When V3OS (Cmcm, #63) is calculated with GGA-PBE, the shear modulus is 59 GPa and the tensile modulus is 163 GPa.
We ran r²SCAN on MoPt2-type VPt2 (Immm, #71) and found that its D_calc is 16.95 g/cm3.
We ran r²SCAN on CaCO3 (P2_1/c, #14) and found that its magnetization M is 0.00 Bohr magnetons per atom.
We ran DD-r²SCANH with spin-orbit coupling on CuZn2AlSe4 (I-42m) and found that its computed energy gap is 2.48 eV.
We ran HSE on SrCuBSe3 (Cmcm, #63) and found that its computed energy gap is 2.30 eV.
When LiBe2CrO4 (P3m1, #156) is calculated with r²SCAN+U, the computed min. direct gap is 3.71 eV.
When Na2H2S3O10F2 (P2/c, #13) is calculated with r²SCAN+rVV10, the magnetization M is 0.00 Bohr magnetons per atom.
When Sr2Mn2CuP2N (Immm) is calculated with r²SCAN, the formation enthalpy is -0.83 eV atom⁻¹.
We ran GGA-PBE on LuHfNbO6 (C2/c, #15) and found that its magnetization M is 0.00 Bohr magnetons per atom.
When Mn2OsO3(OH)3 (P6_3cm, #185) is calculated with r²SCAN+rVV10, the D_calc is 5.58 g/cm3, the E_hull (compound itself excluded from the hull) is 118 meV per atom, the cohesive energy is 4.69 eV atom⁻¹ and the density of states at the Fermi energy is 0.05 per eV per atom.
We ran r²SCAN on RbLiSiF6 (F-43m) and found that its formation enthalpy is -3.33 eV atom⁻¹.
We ran r²SCAN+rVV10 on AgCrPS5 (C2/m, #12) and found that its formation enthalpy is -0.40 eV atom⁻¹.
We ran PBEsol+DMFT at 600 K, paramagnetic on Sr2MgMn2P2O2 (I4/mmm) (double counting: following, kelvin: 600) and found that its E_g (DMFT, paramagnetic) is 1.0 eV, its largest long-lived local moment of the paramagnet along a single axis from dynamical mean-field theory is 4.5 μ_B and its largest instantaneous local magnetic moment along one axis from DMFT is 4.54 μ_B.
We ran GGA-PBE on BaRu2Rh2B4 (P-4, #81) and found that its formation enthalpy is -0.34 eV atom⁻¹.
When Pd3TeO6 (R-3m) is calculated with HSE06+D3, the volume is 13.4 Å³/atom.
When EuIn2O4 (Fd-3m, #227) is calculated with r²SCAN+rVV10, the shear modulus is 35.1 GPa and the tensile modulus is 97.1 GPa.
We ran r²SCAN on TlReCl6 (F-43m) and found that its volume is 29.1 Å³/atom.
When SrPdF4 (I4/mcm, #140) is calculated with r²SCAN+rVV10, the magnetization M is 0.00 Bohr magnetons per atom.
When BeMo2O4 (Ima2, #46) is calculated with r²SCAN+U, the volume is 10.0 Å³/atom.
We ran HSE on LiSr2ScSi2 (Pmc2_1, #26) and found that its computed energy gap is 0.82 eV.
We ran r²SCAN on CaSiO3 (R-3, #148) and found that its volume is 13.3 Å³/atom. When CaSiO3 (P-1) is measured, the volume is 12.18 Å³/atom (diffraction).
When KF3 (R-3m) is calculated with r²SCAN, the D_calc is 1.87 g/cm3 and the cohesive energy is 2.39 eV atom⁻¹.
When Rb2CoO3 (Cmme, #67) is calculated with HSE, the computed energy gap is 3.07 eV.
When Mg2Mn2AsBr5 (P-3m1, #164) is calculated with r²SCAN+U+rVV10, the volume is 25.2 Å³/atom.